With AM05, we obtain for BeZn3Se2Te2 (space group Pmm2) a formation energy per atom of -0.50 eV/atom.
With DFT-PBEsol, we obtain for La4PdPS2 (space group P2/m) a V/N of 25.7 Å^3/atom.
With DFT-PBEsol, we obtain for Rb3Cl2Br (space group P-3m1) (same cell size and shape as K3Cl2Br) (remark: doubtful) a hole conductivity effective mass (directional harmonic mean) of 1.896 m0.
Calculations on a sheet of CdSn5O6 (-0.8% biaxial strain in its plane) with DFT-PBEsol (remark: doubtful) yield an E_vac − E_CBM of 3.32 eV.
Calculations on LuAgO2 (space group P63/mmc) with PET-MAD-S 1.6 (machine-learned potential) yield a V/N of 15.6 Å^3/atom.
Calculations on C8H18As2O4 (space group C2/m) with r2SCAN+D4 yield a V/N of 10.6 Å^3/atom.
Calculations on Cd7S3Te4 (space group R3m) with DFT-PBEsol yield a V/N of 30.0 Å^3/atom.
Calculations on LuPt5As (space group P4/mmm) with DFT (r2SCAN) yield a formation energy per atom of -0.82 eV/atom.
With rev-vdW-DF2, we obtain for Mg2Ga2O2Se3 (space group P-3m1) a lowest Γ-point phonon frequency excluding acoustic modes (imaginary reported as negative) of 34.29 1/cm.
With PET-OMAD-S (machine-learned potential), we obtain for Zn3HgSSe3 (space group Pm) a bulk modulus of 61 GPa.
With PET-OMat-S (machine-learned potential), we obtain for HfTiVN4 (space group Cmc21) (remark: without LO-TO splitting) a highest Γ-point phonon frequency of 722 1/cm.
In the lab, GaPO4 (P3121) shows a volume of 12.74 Å³/atom (293 K, diffraction). With CHGNet 0.3.0+D3(BJ) (machine-learned potential), we obtain for GaPO4 (space group C2/m) a V/N of 11.2 Å^3/atom.
Calculations on NiZr4N5 (space group I4/m) with DFT-PBEsol yield a D(E) averaged from about 0.2 eV below to about 0.2 eV above EF of 0.457 states/eV per atom, a spin polarisation of the electronic states near the Fermi level of -43.48 % and a largest on-site spin moment of 0.952 μB.
Calculations on Ce2Se2BrCl (space group P-4m2) (+2% [001] uniaxial strain, lateral dimensions fixed) with DFT-PBEsol yield a ⟨dNN⟩ of 2.988 Å, a shortest Se–neighbor distance in the first coordination shell of 2.971 Å and a maximum distance from Se to its first-shell neighbors of 3.783 Å.
Calculations on KPtF3 (space group Pm-3m) with DFT-PBEsol (remark: without LO-TO splitting) yield a highest Γ-point phonon frequency of 456 1/cm.
With PET-OMat-S (machine-learned potential), we obtain for V2Se3 (space group R-3) a V/N of 19.1 Å^3/atom.
Calculations on CeAs5 (space group P21/m) (at p = 4.5 GPa) with HISS (remark: doubtful) yield a spin polarisation of the electronic states near the Fermi level of 4.54 %.
With PET-OMat-S (machine-learned potential), we obtain for CoW3 (space group Fm-3m) a lowest Γ-point phonon frequency excluding acoustic modes (imaginary reported as negative) of 131.1 1/cm.
With DFT (r2SCAN), we obtain for TlIrS2 (space group P63/mmc) a formation energy per atom of -0.47 eV/atom.
With DFT (r2SCAN), we obtain for RbKHgSb (space group P-6m2) a D(E) averaged from about 0.2 eV below to about 0.2 eV above EF of 0.522 states/eV per atom.
With MACE-MPA-0 (machine-learned potential), we obtain for Cu12Zn3Sn (space group P4/mmm) (at 8 GPa) a V/N of 12.2 Å^3/atom.
Calculations on KNaPuCl6 (space group Cm) (+2% biaxial strain in the (001) plane) with MACE-MPA-0 (machine-learned potential) yield a strain energy per atom of 0.866 meV atom⁻¹ and a mean biaxial stress (tension positive) of 0.203 GPa.
With DFT (LDA), we obtain for HfZr4N5 (space group I4/mmm) (+2.4% biaxial strain in the (001) plane, other dimensions held) a D(E) averaged from about 0.2 eV below to about 0.2 eV above EF of 0.332 states/eV per atom, a strain energy per atom of 27.82 meV atom⁻¹ and a mean biaxial stress (tension positive) of 14.85 GPa.
Calculations on ZnSc2SnN4 (space group Pm) (on the lattice of ZnGa2SnN4) with DFT (r2SCAN) yield an average electron effective mass of 0.26 m0.
With DFT (r2SCAN), we obtain for MnGe2SeTe2 (space group Immm) (remark: not the ground state) a density of 6.013 g/cc, a ⟨dNN⟩ of 2.836 Å, a lattice constant a of 4.104 Å, a cell parameter along the b axis of 5.871 Å, a c-axis length of 12.25 Å and a mean Mn-site bond distance (CN = 6) of 2.892 Å.
With GFN1-xTB (tight binding), we obtain for SiGe (space group Pnnm) a bulk modulus of 76 GPa.
Measurements on TaS2 (R-3m) find a = 3.335, c = 35.85 Å (6R). Measurements on TaS2 (phase not stated) find a density of 6.86 g/cm³. With r2SCAN+D3(BJ), we obtain for TaS2 (space group R-3m) a lattice constant a of 3.363 Å, a c-axis length of 35.88 Å, a density of 6.947 g/cc, a ⟨dNN⟩ of 2.465 Å, a shortest S–neighbor distance in the first coordination shell of 2.465 Å and a maximum distance from S to its first-shell neighbors of 2.465 Å.
Calculations on Mo2VSe6 (space group C2/m) with hybrid DFT (HSE06) yield a calculated bandgap of 0.00 eV.
Calculations on Cd3Hg2Zn3S8 (space group P3m1) (-1.5% strain applied along the [0001] axis) with hybrid DFT (HSE06) yield a calculated bandgap of 1.67 eV.
With DFT-PBEsol, we obtain for BeHg4Se5 (space group I-4) (biaxially strained by +1.6% in the (100) plane, cell otherwise fixed) a strain energy per atom of 4.729 meV atom⁻¹ and a mean biaxial stress (tension positive) of 1.808 GPa.
Calculations on RbVS2 (space group R-3m) with DFT-PBEsol yield a D(E) averaged from about 0.2 eV below to about 0.2 eV above EF of 0.979 states/eV per atom, a Fermi-surface average of vF of 0.952 10⁵ m/s, a spin polarisation of the electronic states near the Fermi level of 99.92 %, a modulus of rigidity (Hill average) of 19.23 GPa, a polycrystalline Young's modulus (Hill) of 52.10 GPa and a stiffness matrix element C11 of 83.44 GPa.
Calculations on C3H9ClSi (space group P21/m) (shear strain of +5.4% between the [001] and [010] directions) with M08-SO yield a calculated Eg (direct) of 9.103 eV.